GaAl₃P₄ (gallium aluminum phosphide) (space group Pmm2) by GLLB-SC → calculated bandgap 2.7 eV
ZrTa₃Pt₂Ge₄ (zirconium tantalum platinum germanide) (space group P1), ordered, space group P1, 50% unlike pairs by PET-OMAD-S (machine-learned potential) → bulk modulus B0 178 GPa
Tl₃ErV₂O₈ (thallium erbium vanadium oxide) (space group P3̄m1) by mBEEF (remark: doubtful) → hole effective mass (harmonic mean over directions) 1.185 m₀
PbFCl-type bismuth oxybromide by PBEsol+D3(BJ) → electron effective mass m* 0.35 m₀
Fe-Co-In compound Fe₁₄CoIn (space group Cmmm) by PET-OMat-S (machine-learned potential) → GH 70.13 GPa, E_VRH 180.2 GPa, Poisson's ratio (Hill) 0.285, polycrystalline longitudinal sound velocity 5.334 km s⁻¹, vt (polycrystal) 2.924 km s⁻¹, elastic Debye temperature θD 422.9 K
PbMoF₆ (lead molybdenum fluoride) (space group P312), +3% uniaxial deformation along [0001] by HSE06 → mean atomic volume 18 Å³/atom
CdCoO₂ (cadmium cobalt oxide) (space group P4/mmm) by MACE-MPA-0 (machine-learned potential) → bulk modulus B0 163 GPa
TaNbW2Co8 (space group P3m1) by PET-OMat-S (machine-learned potential) → mean atomic volume 12 Å³/atom
As₄BaO₁₆SrZr₂ (space group C2/m), strained +3.6% in shear between [010] and [001] by PBEsol (remark: doubtful: the differences between the cells may be largely numerical noise or rounding) → electron effective mass m* 0.89 m₀
MnRh₂WO₈ (manganese rhodium tungsten oxide) (space group Cmmm), under biaxial strain of -3.6% in the (100) plane by LDA → magnetic moment per atom 0.2 μB per atom
InGa3P2Sb2 (space group I-4m2) by SCAN0 → calculated bandgap 0.4 eV
Ti-Ni-Cd compound Ti₈NiCd₃ (space group P4/mmm) by HSE06 → DOS within ~0.4 eV of EF 0.456 states/eV per atom
GaMn₄Nb₄Ni₄Zn₃ (space group P4̄3m) by PBEsol → Poisson's ratio (Hill) 0.373, polycrystalline longitudinal sound velocity 5.652 km s⁻¹, vt (polycrystal) 2.541 km s⁻¹, elastic Debye temperature θD 364.6 K
cubic Laves phase HfNi₂ by LAK → DOS within ~0.2 eV of EF 0.506 states/eV per atom
MgY₂HfO₆ (magnesium yttrium hafnium oxide) (space group R3) by WC → mean atomic volume 13 Å³/atom
Y-Cd-Al compound YCd₂Al₂ (space group I4/mmm) by PBEsol → heat of formation -0.2 eV/atom
Au₂BeGeO₄ (space group I4̄) by r2SCAN → heat of formation -1.1 eV/atom
O₆P₂Ra (space group P3̄1m) by PBEsol (remark: without LO-TO splitting) → top zone-centre optical mode 888 1/cm
Ag-Pt-Zn compound AgPt₄Zn₃ (space group I4/mmm) by r2SCAN → heat of formation -0.5 eV/atom
V₄AuAlC₂ (vanadium gold aluminum carbide) (space group P6̄m2) by MACE-MPA-0 (machine-learned potential) → bulk modulus B0 180 GPa
HfZrO₄ (HZO) (space group P4̄m2), +2.4% (001) biaxial strain, out-of-plane dimension fixed by AM05 (remark: doubtful) → hole effective mass (harmonic mean over directions) 1.391 m₀
SSeW (space group Pm), +2.25% uniaxial deformation along [001] by HSE06@PBE → calculated bandgap 1.5 eV [experimental value: SSeW (P3m1): optical gap 1.89 eV (film, 1 layer, 4 K, reflectance contrast and photoluminescence)]
ClGdO₄Sb₂ (space group P4/mmm) by r2SCAN → softest optical mode frequency at q = 0 (negative if unstable) 69.38 1/cm
MoMnGaC (molybdenum manganese gallium carbide) (space group P3̄m1) by HISS → DOS within ~0.2 eV of EF 0.247 states/eV per atom, spin polarization around the Fermi energy -12.59 %, max. atomic spin moment ms 3.646 μ_B